Within r2SCAN with spin–orbit coupling, free holes in rhombohedral Ag₃WO₃F₃ (space group R3, rhombohedral) is found to have a thermoelectric power at room temperature and a carrier density of 1e+18 cm⁻³ of 719 uV/K, a thermoelectric power at room temperature and a carrier density of 1e+19 cm⁻³ of 521 uV/K, a thermoelectric power at room temperature and a carrier density of 1e+20 cm⁻³ of 323 uV/K and a thermoelectric power at room temperature and a carrier density of 1e+21 cm⁻³ of 139 uV/K.
Within r2SCAN, BaZnP2O7 (space group P-1) (at 300 K) is found to have a heat-carrier mean free path (median) of 12 nm, a v_median of heat-carrying phonons of 2.4 km s⁻¹ and a median τ of heat-carrying phonons of 4.5 ps.
In the lab, CuAlO2 (R-3m) shows an electronic permittivity of 5.1 (single crystal, in the basal plane, fit to refractive-index dispersion from interference fringes). Within r2SCAN, 2H-CuAlO2 (space group P63/mmc) is found to have a dominant Raman mode frequency of 773 cm^-1, a strongest Raman peak area as % of total spectral area of 80, a Raman scattering efficiency S of the strongest mode of 130 ×10⁻⁹ per cm per sr, a total Raman scattering efficiency S of 160 ×10⁻⁹ per cm per sr and a mean ε∞ of 5.25.
Within r2SCAN, K3NaSi4 (space group P21/c) is found to have a static dielectric constant of 10.
In experiments on Y2Si2O7 (phase not stated), the refractive index is 1.738 (at 589 nm, middle principal value). monoclinic YPS (space group P2₁/m, monoclinic) was studied in HSE06, where its clamped-ion dielectric permittivity ε(∞) equals 2.96, its refractive index equals 1.72, its optical anisotropy Δn equals 0.016, its below-gap reflectance equals 0.070 and its electronic part of the polarisability (αel) equals 13.6 Å³ per formula unit.
Conduction-band electrons in monoclinic ordered GeTe₀.₈Se₀.₂ (space group C2/m, monoclinic) was studied in r2SCAN with spin–orbit coupling (remark: The undoped crystal's own electrons and holes change the coefficient by 10 μV/K or more up to 10¹⁸ per cm³ at 300 K, up to 10¹⁹ at 600 K and up to 10²⁰ at 900 K, and the second set's often at heavier doping and lower temperature too. Those values, of which some even have their sign reversed, hang on the gap, and on giving electrons and holes the same relaxation time. r2SCAN usually makes a gap too narrow. HSE06 gives these bands a gap of 0.28 eV), where its thermoelectric power at 900 K and a carrier density of 1e+18 cm⁻³ equals 50 uV/K, its thermoelectric power at 900 K and a carrier density of 1e+19 cm⁻³ equals 15 uV/K, its thermoelectric power at 900 K and a carrier density of 1e+20 cm⁻³ equals -200 uV/K and its thermoelectric power at 900 K and a carrier density of 1e+21 cm⁻³ equals -145 uV/K.
orthorhombic strontium zirconium selenide (space group Pnma, orthorhombic) was studied in r2SCAN+rVV10 and r2SCAN, where its band center of the strongest IR absorption equals 120 cm^-1, its infrared intensity IIR of the strongest IR-active phonon equals 862 km/mol, its infrared intensity sum equals 2118 km/mol and its highest LO frequency of the IR-active modes equals 276 cm^-1.
tetragonal gadolinium orthovanadate (space group I4₁/amd, tetragonal) was studied in r2SCAN, where its average on-site harmonic force constant for gadolinium equals 205 N/m, its average on-site harmonic force constant for vanadium equals 813 N/m and its average on-site harmonic force constant for oxygen equals 239 N/m.